First-principles data

[r2SCAN+rVV10] TiZr2O6 in P21/c, no. 14: crystallographic density D_x = 5.40 g/cm^3, energy relative to competing phases = 15 meV per atom, atomisation energy per atom = 7.42 eV/atom
[GGA-PBEsol] SnNbCo2 in I4/mmm, no. 139: V/N = 14 Å^3/atom [experiment: SnNbCo2 (Fm-3m): volume 14.56 Å³/atom (diffraction)]
[r²SCAN] CuHfF2 in P2/c: V/N = 13 Å^3/atom
[r²SCAN] AlCo3Zn2S8 in P-43m, no. 215: crystallographic density D_x = 4.32 g/cm^3, energy relative to competing phases = 8 meV per atom, atomisation energy per atom = 3.95 eV/atom
[r²SCAN] GaLaCa3Sb4 in Pmn21, no. 31: ΔH_f = -1.1 eV/atom
[r²SCAN] Be3Mn in R-3m, no. 166: bulk modulus B = 111 GPa
[r2SCAN+U+rVV10] TiCrF8 in I4/mcm, no. 140: ΔH_f = -3.0 eV/atom
[r2SCAN+rVV10] Sn2GeO4 in Cc, no. 9: ΔH_f = -1.5 eV/atom
[r2SCAN+rVV10] Al3ScC3 in P63/mmc, no. 194: ΔH_f = -0.5 eV/atom
[r2SCAN+U] Sc3FeO6 in R-3, no. 148: ΔH_f = -3.4 eV/atom
[r²SCAN] PbMgK2 in Cmcm, no. 63: ΔH_f = -0.2 eV/atom
[r²SCAN] In2Co in Fddd, no. 70 (remark: the magnetic order is undecided): net magnetization = 0.0 Bohr magnetons per atom
[r²SCAN] wurtzite silver monobromide in P63mc, no. 186: crystallographic density D_x = 5.12 g/cm^3, energy relative to competing phases = 30 meV per atom, atomisation energy per atom = 2.53 eV/atom [experiment: AgBr (Fm-3m): density 6.47 g/cm³ (single crystal, 293 K), cohesive energy 496.8 kJ/mol (298 K)]
[r²SCAN] Ta2MgO4 in Pbcn, no. 60, nonmagnetic calculation: V/N = 11 Å^3/atom
[r2SCAN+U] V4PbO9 in P4/n, no. 85: modulus of rigidity = 36 GPa, Young's modulus = 87 GPa
[r²SCAN] SrKSb in F-43m, no. 216: V/N = 43 Å^3/atom
[r2SCAN+U] Sr3NiO5 in C2/m: ΔH_f = -2.2 eV/atom
[r²SCAN] monoclinic Cr3S4: V/N = 17 Å^3/atom [experiment: volume 15.71 Å³/atom (diffraction)]
[r2SCAN+rVV10] Gd2SnO5 in Cm: V/N = 14 Å^3/atom
[r2SCAN+rVV10] Au2SiTe3 in P21/c, no. 14, nonmagnetic calculation: ΔH_f = 0.0 eV/atom
[r²SCAN] Cs2EuO2 in P-1: V/N = 39 Å^3/atom
[r²SCAN] Ca3Nb4O12F2 in R-3m: modulus of rigidity = 90 GPa, Young's modulus = 221 GPa
[r²SCAN] Zn2FeHf in R3m, no. 160 (remark: the magnetic order is undecided): net magnetization = 0.4 Bohr magnetons per atom
[r2SCAN+rVV10] AsTeO4Br in P-1, no. 2: ΔH_f = -1.0 eV/atom
[r²SCAN] TcBa2O3 in Immm, no. 71: ΔH_f = -2.3 eV/atom
[r2SCAN+U] V2NbO6 in P21/c, no. 14: calculated direct gap E_g^dir = 0.36 eV
[r²SCAN] Mo4C in P-3m1, no. 164: net magnetization = 0.0 Bohr magnetons per atom
[r²SCAN] La3BaAs3S in P2/m, no. 10: V/N = 31 Å^3/atom
[r²SCAN] TaRuO5 in Pbam, no. 55: net magnetization = 0.0 Bohr magnetons per atom
[HSE] FeBiO4 in I41md, no. 109: site magnetic moment (max.) = 4.04 μ_B, magnetization = 0.00 T, energy by which FM order is favored over the best competing order = -90 meV per magnetic atom
[r2SCAN+rVV10] AlNbMoO7 in P21/c, no spin: V/N = 11 Å^3/atom
[r2SCAN+rVV10] V2O5 in I-42d: ΔH_f = -2.1 eV/atom [experiment: V2O5 (Pmmn): formation enthalpy -1550 kJ/mol]